Simulation summary

We ran GGA-PBE on BaPtBi in P2_13, no. 198 and found that its calculated band gap is 0.00 eV.

We ran MACE-MPA-0+D3(BJ) (machine-learned potential) on Cd3Be3SSe5 in P3m1, no. 156 and found that its K0 is 64 GPa.

When ZrTi3O8 in P-4m2 is calculated with GGA-PBEsol, the calculated band gap is 2.05 eV.

When InAlO3 in R3c, no. 161 is calculated with r2SCAN meta-GGA, the calculated band gap is 3.10 eV.

In experiments on FeB4 (Pnnm) at ambient pressure, the volume is 7.28 Å³/atom (diffraction). When FeB4 in Pnnm (at 7.5 GPa) is calculated with RPBE, the volume per atom is 7.1 A^3/atom.

When wurtzite AlP in P63mc is calculated with PET-OMat-S+D3(BJ) (machine-learned potential), the volume per atom is 20.3 A^3/atom.

When Pb2Hg3S5 in I-4m2 (-3% biaxial strain in the (001) plane, other dimensions held) is calculated with GGA-PBEsol, the mean nearest-neighbor separation is 2.581 Å, the shortest Hg–neighbor distance in the first coordination shell is 2.507 Å and the longest Hg bond length in the first coordination shell is 2.510 Å.

We ran GGA-PBEsol on Y2Sc2Al3N7 in R-3m (remark: doubtful: the gap is so narrow that the bands may be inverted) and found that its mh* (harmonic average over directions) is 0.404 m0.

We ran SCAN on Ru4GeSi3 in R3 (+1.5% uniaxial strain along [0001]) and found that its calculated band gap is 0.26 eV.

We ran rev-vdW-DF2 on Ge2BiSbSe5 in R3m, no. 160 (+1% isotropic strain within the (0001) plane) (remark: doubtful: the gap is so narrow that the bands may be crossed or inverted) and found that its calculated minimum direct band gap is 0.226 eV.

When BaCaTi2O6 in P4/mmm, no. 123 is calculated with r2SCAN meta-GGA, the ΔEf is -3.39 eV per atom.

As measured, GeO2 (P3221) has a band gap of 6.6 eV (hexagonal, quartz type). When alpha-quartz GeO2 in P3221 is calculated with PBEsol0, the calculated band gap is 5.74 eV.